DFT results

According to revPBE, ilmenite (iron(II) titanate) has a magnetic moment per atom of 0.80 Bohr magnetons per atom.
According to PBE+D3, NbSe3 (niobium triselenide) in No. 11 has a magnetic moment per atom of 0.00 Bohr magnetons per atom.
According to LDA, Heusler GaVNi2 has a magnetic moment per atom of 0.00 Bohr magnetons per atom.
According to HSE06, A15 Nb3Al in Pm-3n has a magnetic moment per atom of 0.25 Bohr magnetons per atom.
According to B3LYP, EuCdGeS4 in Ama2 (remark: in its own antiferromagnetic order) has a magnetic moment per atom of 0.00 Bohr magnetons per atom.
According to PBE+D3, Mn2BaSb2 in No. 139 (remark: D3 may have made this false; in its own antiferromagnetic order) has a magnetic moment per atom of 0.00 Bohr magnetons per atom.
At the r²SCAN+D3 level, Mn2Nb in No. 194 (remark: in its own antiferromagnetic order) shows a magnetic moment per atom of 0.00 Bohr magnetons per atom.
At the r²SCANh level, hauerite (manganese disulfide) in No. 205 (remark: in its own antiferromagnetic order) shows a magnetic moment per atom of 0.00 Bohr magnetons per atom.
According to HSE06, B2 ruthenium aluminide has a magnetic moment per atom of 0.10 Bohr magnetons per atom.
Experimentally, Fe3P (I-4) has a saturation moment per atom of 1.35 μB. At the revTPSS level, schreibersite (triiron phosphide) shows a magnetic moment per atom of 1.43 Bohr magnetons per atom.
According to vdW-DF-cx, Nb (niobium) in No. 229 has a magnetic moment per atom of 0.00 Bohr magnetons per atom.
At the LDA level, YCrO4 in I41/amd shows a magnetic moment per atom of 0.16 Bohr magnetons per atom.
In experiments on Fe2TiO4 (ulvöspinel, Fd-3m), the saturation moment per atom is 0.029 μB (in a saturating field, approximate; weak net moment of a nominal antiferromagnet). According to r2SCAN, inverse spinel iron orthotitanate in No. 74 has a magnetic moment per atom of 0.08 Bohr magnetons per atom.
At the r²SCAN0 level, PdMn in No. 221 (remark: in its own antiferromagnetic order) shows a magnetic moment per atom of 0.00 Bohr magnetons per atom.
In experiments on FePt (P4/mmm), the net moment is 1.7 μB/atom. At the PBE level, L10 iron platinum shows a magnetic moment per atom of 1.65 Bohr magnetons per atom.
According to revPBE+D3, MoF5 in C2/m (remark: D3 may have made this false) has a magnetic moment per atom of 0.00 Bohr magnetons per atom.